{"formula": "pyrite-type PdS2", "sg": "Pa-3", "case": "at 4 GPa", "xc": "SCAN", "calculated E_gap [eV]": 0.00, "measured": "PdS2 (Pbca) at ambient pressure: band gap = 0.8 eV (powder, upper end of quoted experimental range 0.7-0.8 eV)"}
{"formula": "Li6PO5Br", "sg": "F-43m", "xc": "LDA", "calculated E_gap [eV]": 5.32}